Q: What does HSE06 give for σ-Ta2Al (space group P42/mnm)?
A: The cell volume per atom is 16.9 Å3/atom.

Q: What does PBE+D3 give for PbO (space group P4/nmm)?
A: The cell volume per atom is 20.3 Å3/atom.
Experimentally, it has a volume of 19.67 Å³/atom (182 K, diffraction).

Task: estimate the r2SCAN+D4 result for pseudo-hollandite TlCr5Se8.
Answer: cell volume per atom 21.7 Å3/atom
In the lab, TlCr5Se8 (C2/m) shows a volume of 20.76 Å³/atom (diffraction).

Task: estimate the rVV10 result for elemental ruthenium.
Answer: cell volume per atom 14.2 Å3/atom
When it is measured, the volume is 13.55 Å³/atom (diffraction).